Within SCAN, a two-dimensional (2D) nanosheet of CoTeI [P2_1/m] (2 layers thick) is found to have a calculated smallest direct gap of 1.073 eV.
CeRu4Sn6 [I-42m] was studied in HISS, where its calculated smallest direct gap equals 0.414 eV.
CdZn2SSe2 [I-4m2] was studied in HISS, where its calculated smallest direct gap equals 2.555 eV.
The (11-20) surface of Sr2Zn2GeSn [P-6m2] (8.9 Å film) was studied in HSE12, where its calculated smallest direct gap equals 0.803 eV.
The (010) surface of Al2NP [Cm] (t_film = 5.2 Å) was studied in HSE06, where its calculated smallest direct gap equals 1.798 eV.
Within vdW-DF3-opt2, CuP2BiSe6 [R-3] is found to have a calculated smallest direct gap of 1.316 eV. As measured, CuP2BiSe6 (P-31c) has a band gap of 1.2 eV (powder, 295 K, diffuse reflectance).
Within HSE06, the (100) surface of CsRbTlSb [Imm2] (t_film = 9.2 Å) is found to have a calculated smallest direct gap of 0.835 eV.
The (100) surface of ScZrTaO6 [P42nm] (4.8 Å film) was studied in HSE06, where its calculated smallest direct gap equals 5.597 eV.
The (110) surface of Rb2PtH6 [Fm-3m] (t_film = 11.9 Å) was studied in sX-LDA, where its calculated smallest direct gap equals 4.232 eV.
Within HSE06, a film with its surfaces parallel to the (11-20) planes of ordered K0.5Na0.5GeAs (≈8 Å thick, Na → Ag substitution at the outermost Na sites) (remark: doubtful: the cells may differ in a second way, such as a distortion that only some of them made, so their differences needn't come from the stated change) is found to have a calculated smallest direct gap of 1.260 eV.
The (010) surface of ordered ZnS0.25Se0.75 [Cm] (t_film = 3.9 Å) was studied in HSE06, where its calculated smallest direct gap equals 3.549 eV.
A two-dimensional (2D) nanosheet of InGa5Te4S2 [Cm] (1L) was studied in HSE06+D3(BJ), where its calculated smallest direct gap equals 2.349 eV and its hole mass (harmonic mean over directions) equals 0.321 m_e.
Within HSE06, the (010) surface of Cu2ZnSiSSe3 [Cm] (t_film = 15.4 Å) is found to have a calculated smallest direct gap of 2.114 eV.
The (100) surface of Cd2HgTe3 [Pmn2_1] (t_film = 9.2 Å) was studied in HSE06, where its calculated smallest direct gap equals 1.812 eV.
The (010) surface of ordered Hg0.4Zn0.6S0.8Se0.2 [Cm] (t_film = 3.9 Å) was studied in HISS, where its calculated smallest direct gap equals 3.326 eV.
The (11-20) surface of ordered Cd0.4Hg0.2Zn0.4Se [R3m] (t_film = 6.3 Å) was studied in HISS, where its calculated smallest direct gap equals 2.564 eV.
The (110) surface of TiGeO4 [C2/m] (t_film = 3.5 Å) was studied in PBEsol+U, where its calculated smallest direct gap equals 3.141 eV.
Ba5Sb4 [Cmce] was studied in r2SCAN, where its calculated smallest direct gap equals 0.862 eV.
A two-dimensional (2D) nanosheet of BiScTe3 [R3m] (1L) was studied in r2SCAN, where its calculated smallest direct gap equals 0.767 eV.
Within r2SCAN, the (110) surface of AgBiSF2 [Cmcm] (t_film = 11.0 Å) (remark: doubtful: the cells may differ in a second way, such as a distortion that only some of them made, so their differences needn't come from the stated change) is found to have a calculated smallest direct gap of 2.892 eV.
Within HISS, SrPb2O2Cl2 [C2/m] is found to have a calculated smallest direct gap of 3.864 eV.
Within HSE06@PBE, the (001) surface of alpha-CsReO4 (t_film = 11.0 Å) is found to have a calculated smallest direct gap of 5.911 eV.
The (110) surface of Cs2Pt2NiSe4 [Fmmm] (t_film = 5.7 Å) was studied in HSE06, where its calculated smallest direct gap equals 0.603 eV.
Within rVV10, Cu2O [Cmcm] is found to have a calculated smallest direct gap of 1.025 eV. As measured, Cu2O (Pn-3m) has a band gap of 2.2 eV (direct).